| formula | symmetry | case | method | remark | result | measured |
|---|---|---|---|---|---|---|
| MgO | F-43m | - | MACE-MPA-0 (machine-learned potential) | - | bulk modulus B_0 114 GPa | MgO (halite, Fm-3m): bulk modulus 162 GPa |
| SrHfB₄C₄ | P4/m, no. 83 | - | GGA-PBEsol | - | formation energy -0.25 eV per atom | - |
| rhombohedral perovskite GaLaO₃ | - | +1.2% biaxial strain parallel to (0001) | HSE06@PBE | - | computed minimum vertical band gap 4.690 eV | unstrained GaLaO3 (Pnma): band gap 4.4 eV |
| Ag2GaAlS4 | C2 | - | r²SCAN+rVV10 | - | mean atomic volume 21.1 Å³/atom | - |
| CdHgSTe | P4/mmm | on the lattice of GeHgSTe | GGA-PBEsol | - | average nearest-neighbor distance 2.829 Å; ⟨d_NN⟩ (Cd site, 6-fold coordination) 2.871 Å | - |
| V₃SSe₂Te₃ | - | 2D slab, at the lattice parameters of Pt₃SSe₂Te₃ | rev-vdW-DF2 | doubtful | WF 5.41 eV | - |
| scandium orthoaluminate | R32, no. 155 | R32 ordered phase, 88% dissimilar pairs | MACE-MPA-0 (machine-learned potential) | - | bulk modulus B_0 195 GPa | ScAlO3 (GdFeO3-type perovskite, Pnma): bulk modulus 218 GPa (isothermal, from high-pressure compression) |
| Ge₂N₂O | Cmc2₁, no. 36 | +1% biaxial strain in (001), no Poisson relaxation | GGA-PBEsol | - | E_strain 1.635 meV per atom; average in-plane stress (tensile positive) 2.015 GPa | - |
| Ga₆PNAs₄ | Pmm2, no. 25 | - | PET-OMat-S (machine-learned potential) | - | formation energy -0.27 eV per atom | - |
| wurtzite zinc monoselenide | P6₃mc, no. 186 | [0001] axis strained uniaxially by -0.8% | HSE06@PBE | - | computed electronic band gap 2.20 eV | unstrained ZnSe (wurtzite, P63mc): band gap 2.8 eV (0 K, direct) |
| Li₂HfMoO₆ (lithium hafnium molybdenum oxide) | R3, no. 146 | - | HSE06@PBE | - | computed minimum vertical band gap 4.434 eV | - |
| PbSi₄CGe₄ | R3m, no. 160 | under 2 GPa | rev-vdW-DF2 | - | length of lattice vector a 3.527 Å; lattice parameter c 56.25 Å; mass density 5.114 g/cc; average nearest-neighbor distance 2.292 Å; shortest center-to-vertex distance in the Pb coordination polyhedron 2.476 Å; distance from Pb to its farthest first-shell neighbor 2.476 Å | - |
| BaBiO₂Cl | Cmcm, no. 63 | +2% biaxial strain parallel to (001) | LDA | - | mean atomic volume 21.1 Å³/atom | - |
| W₃MoS₄Se₄ | Pmm2, no. 25 | +2% biaxial strain parallel to (010) | GFN1-xTB (tight binding) | - | computed electronic band gap 0.98 eV | - |
| HfSnO4 | Cmmm | - | GGA-PBE | - | mean atomic volume 12.7 Å³/atom | - |
| Ce-Zr-Ni compound CeZrNi₄ | F4̄3m, no. 216 | -1% biaxial strain parallel to (001) | GGA-PBEsol | - | computed electronic band gap 0.00 eV | - |
| Cs2CuMn3F12 | R-3m | - | PBE+U | - | magnetization M 0.67 μ_B/atom | - |
| W₂MoO₉ (tungsten molybdenum oxide) | Cmmm, no. 65 | -0.8% biaxial strain parallel to (100) | GGA-PBE | - | E_strain 3.146 meV per atom; average in-plane stress (tensile positive) -3.823 GPa | - |
| tetragonal perovskite lead(II) titanate | - | [110] axis strained uniaxially by -1.6% | GGA-PBEsol | - | mean transverse strain ε_trans 1.685 % | - |
| ordered Ti₀.₅Hf₀.₅Si | Pmmm, no. 47 | - | GGA-PBEsol | - | mass density 7.533 g/cc; average nearest-neighbor distance 2.678 Å; length of lattice vector a 3.734 Å; lattice constant b 3.839 Å; lattice parameter c 4.345 Å; ⟨d_NN⟩ (Hf site, 12-fold coordination) 2.814 Å | - |
| 19H-SiC | P3m1 | -0.5% biaxial strain in the (10-10) plane | GFN1-xTB (tight binding) | doubtful | effective mass of electrons 0.61 mₑ | unstrained SiC (alpha, wurtzite, P63mc): electron mass 0.6 m_e (300 K) |
| sodium indate | R3̄m, no. 166 | [112̄0] axis strained uniaxially by +1% | GGA-PBEsol | - | E_strain 0.651 meV per atom; uniaxial tensile stress (negative in compression) 1.839 GPa | - |
| P | - | sheet | PET-OMat-S (machine-learned potential) | without LO-TO splitting | top zone-centre optical mode 515 cm⁻¹ | - |
| LaYCO | R3m | - | GGA-PBEsol | - | mean atomic volume 16.7 Å³/atom | - |